Computed values

CrPCl, sheet, two layers, parallel, P over Cl by LDA => maximum local spin moment 2.159 Bohr magnetons
Sn2Si3Ge3 [P21], SL with (m, n) = (2, 2) by GFN1-xTB (tight binding) => volume per atom 25 Å^3/atom
AgCuNiSn [Pm] by PBEsol => E_form 0.0 eV per atom
wurtzite gallium nitride by PET-MAD-S 1.6 (machine-learned potential) => volume per atom 11 Å^3/atom [experimental value: volume = 11.52 Å³/atom (diffraction)]
HfSSe, two-dimensional crystal, parallel bilayer, S-on-Hf stacking by PBE+D3(BJ) => lattice parameter along the a axis 3.666 Å, average nearest-neighbor distance 2.582 Å, geometric thickness (center to center of the outermost atoms) 9.130 Å, interlayer separation d (center to center) 6.098 Å
ZrSSe, two-dimensional crystal by PBE+D3(BJ) => E_vac − E_VBM 5.8 eV
RbLiS [P4/nmm] by PBE => computed band gap Eg 2.9 eV
In3AsSb2 [P3m1] by rVV10 => density of states within about 0.4 eV of the Fermi energy 0.065 states/eV per atom
PdRuCo8 [P2/c], SL with (m, n) = (2, 2) by MACE-MPA-0 (machine-learned potential) => bulk modulus B 190 GPa
MnNi3Al4 [P4/mmm] by PBE => computed band gap Eg 0.0 eV
MnBi2Te4, two-dimensional crystal, bilayer, one layer rotated by 180°, Te directly above Bi by rSCAN (remark: doubtful) => E_vac − E_VBM 4.8 eV
Zn2SeTe [P3m1] by PBE => volume per atom 26 Å^3/atom
Cd2TeSe [P4/mmm], 3 + 3 superlattice by PBE (remark: doubtful) => density of states within about 0.4 eV of the Fermi energy 0.273 states/eV per atom
Pt2GeSi [Pmc21] by PBE => volume per atom 16 Å^3/atom
Pd2CoNiGe2Si2 [Pm], SL with (m, n) = (1, 1) by r2SCAN (remark: doubtful: it includes the strain energy of another functional's geometry) => E_form -0.3 eV per atom
TiVO4 [Cmmm], SL with (m, n) = (1, 1) by LDA => density of states within about 0.4 eV of the Fermi energy 0.446 states/eV per atom, DOS spin polarization near EF 80.33 %, maximum local spin moment 0.719 Bohr magnetons
YTaGe2 [Pmc21] by MACE-MPA-0 (machine-learned potential) => Voigt–Reuss–Hill shear modulus 62.76 GPa, aggregate Young's modulus Y (VRH) 162.3 GPa, highest zone-center phonon frequency of the computed cell 241.3 cm⁻¹, Poisson's ratio νH in the Hill approximation 0.293, speed of sound (longitudinal, polycrystalline) 4.892 km/s, polycrystalline transverse sound velocity 2.648 km/s
Co2PdPtNi4 [P2/m], 2 + 2 superlattice by PBEsol => E_form 0.0 eV per atom
Al4SbAs3 [P3m1] by PBEsol => volume per atom 24 Å^3/atom
Hf2PdZn [P4/mmm] by LDA => density of states within about 0.4 eV of the Fermi energy 0.770 states/eV per atom
SnSiCS, sheet, two layers, parallel, Sn over S by PBEsol (remark: doubtful) => electron affinity 3.6 eV
DyLuIr6B4 [P6/mmm], SL with (m, n) = (1, 1) by PBEsol (remark: doubtful: differences from other cells or methods may come from unequal k-meshes, smearings or other settings) => volume per atom 13 Å^3/atom
Bi2Zn [I4/mmm] by PBEsol => E_form 0.2 eV per atom
molybdenum diselenide, two-dimensional crystal, bilayer, one layer rotated by 180°, Se directly above Mo by vdW-DF => E_vac − E_VBM 5.3 eV
indium monosulfide, two-dimensional crystal, two monolayers stacked with a 180° twist, sulfur over hollow sites by HSE06 => computed minimum direct band gap 2.221 eV
MoWN2 [P3m1], SL with (m, n) = (4, 4) by LDA (VWN) => density of states within about 0.4 eV of the Fermi energy 0.381 states/eV per atom
Ag2CuIn [Pmm2] by PBE => E_form 0.1 eV per atom
Zr2TaTiSi4 [Pm], SL with (m, n) = (2, 2) by PBEsol => volume per atom 16 Å^3/atom
Li2VS2 [Fmm2] by SevenNet-l3i5 (machine-learned potential) => E_form -0.9 eV per atom
antiperovskite ZnCNi3 by PBEsol => volume per atom 10 Å^3/atom
K2Cu2MnCdS4 [P-4m2], SL with (m, n) = (2, 2) by MACE-MPA-0 (machine-learned potential) => volume per atom 22 Å^3/atom
Ba2Sr2TeSe3 [P4/mmm], 1 + 1 superlattice by PBE => ρ 4.678 g/cc, average nearest-neighbor distance 3.295 Å, lattice parameter along the a axis 6.591 Å, unit-cell parameter c 6.655 Å, average distance between Ba and its 6 nearest neighbours 3.306 Å, average distance between Sr and its 6 nearest neighbours 3.306 Å